Calculated properties

Calculations on ordered Ge$_{0.75}$Si$_{0.25}$ [P3m1] with GFN1-xTB (tight binding) yield a volume of 24 A^3/atom.
Calculations on VGeSn [Fdd2] with PBEsol yield a volume of 17 A^3/atom.
Measurements on IrO2 (P42/mnm) find a volume of 10.68 Å³/atom (diffraction). Calculations on iridium oxide [P4$_{2}$/mnm] with PET-MAD-S 1.6 (machine-learned potential) yield a volume of 11 A^3/atom.
With PET-OMAD-S (machine-learned potential), we obtain for ordered Hf$_{0.25}$Ti$_{0.75}$Se$_{2}$ [P$\bar{4}$3m] a volume of 21 A^3/atom.
As measured, unstrained BaTeF6 (Fdd2) has a volume of 16.11 Å³/atom (diffraction). Calculations on BaTeF$_{6}$ [Fdd2] (uniaxially strained by -2% along [010]) with PBEsol yield a volume of 16 A^3/atom.
With rev-vdW-DF2, we obtain for PtAl4 [C2/m] (at 10 GPa) a volume of 14 A^3/atom.
Calculations on In$_{2}$CO [R$\bar{3}$m] with PBE yield a volume of 14 A^3/atom.
Calculations on ordered Sn$_{0.125}$Si$_{0.875}$ [R3] (pressure: 6 GPa) with WC yield a volume of 18 A^3/atom.
In the lab, Si3N4 (P31c) shows a volume of 10.49 Å³/atom (diffraction). With non-SCC DFTB (tight binding), we obtain for alpha-silicon nitride a volume of 10 A^3/atom.
With GFN1-xTB (tight binding), we obtain for VMo$_{3}$S$_{8}$ [Imm2] (remark: doubtful: it relaxed to a cell whose proportions differ from the given one's by over 8%) a volume of 17 A^3/atom.
Experiment gives Pt3Zn (Pm-3m) a volume of 14.75 Å³/atom (diffraction). With PBEsol, we obtain for L12 Pt$_{3}$Zn a volume of 15 A^3/atom.
With r2SCAN, we obtain for ordered Al$_{0.25}$In$_{0.75}$N [Pm$\bar{3}$m] a volume of 12 A^3/atom.
Experimentally, PbZrO3 (Pbam) has a volume of 14.25 Å³/atom (300 K, diffraction). With r2SCAN, we obtain for cubic lead zirconate [Pm$\bar{3}$m] a volume of 14 A^3/atom.
As measured, RhGe (Pnma) has a volume of 15.01 Å³/atom (diffraction). With PBEsol, we obtain for orthorhombic rhodium germanide a volume of 15 A^3/atom.
With PET-OMat-S (machine-learned potential), we obtain for SnZn$_{3}$Hf$_{4}$O$_{12}$ [Im$\bar{3}$] (uniaxially strained by +0.8% along [110]) a volume of 12 A^3/atom.
Calculations on Zr$_{3}$Nb$_{3}$CN$_{5}$ [Cm] with PET-OMAD-S (machine-learned potential) yield a volume of 11 A^3/atom.